Simulation summary

r2SCAN+U run on monoclinic Fe1 Li2 Lu2 O5 in P2₁/m finished: formation energy = -2.85 eV atom⁻¹
DD-r2SCANH with spin-orbit coupling run on monoclinic Cu₂SiS₃ finished: computed band gap = 2.56 eV [experiment: band gap = 2.56 eV (powder)]
r²SCAN run on monoclinic K1 P2 S6 Y1 in P2₁ finished: net spin moment = 0.00 μB/atom
r2SCAN+rVV10 run on cubic Cs1 N2 Nb1 in Fd3̄m finished: density = 4.83 g cm⁻³, E_hull (compound itself excluded from the hull) = 16 meV/atom, E_coh per atom = 5.33 eV atom⁻¹
r2SCAN, from the elastic constants run on tetragonal Al1 O4 P1 in I4̄ finished: longitudinal elastic wave velocity of the polycrystalline aggregate = 4.91 km/s, shear-wave speed in the polycrystal = 3.28 km/s, Debye temperature (TD) derived from the elastic tensor = 425 K [experiment: Al1 O4 P1 (α-quartz type, P3121): longitudinal speed of sound = 5.29 km/s (298 K, Hill average from single-crystal constants, ultrasonic pulse), transverse speed of sound = 3.55 km/s (298 K, Hill average from single-crystal constants, ultrasonic pulse), Debye temperature = 492.5 K (298 K, from elastic constants, ultrasonic pulse)]
r2SCAN+rVV10 run on Ra2BaBr6 in P-62m finished: net spin moment = 0.00 μB/atom
r²SCAN run on CsMnSeS in Immm finished: formation energy = -1.13 eV atom⁻¹
r²SCAN run on NaNbO3 in Pnma finished: V/N = 11.7 A^3/atom [experiment: NaNbO3 (Pbcm): volume = 11.89 Å³/atom (diffraction)]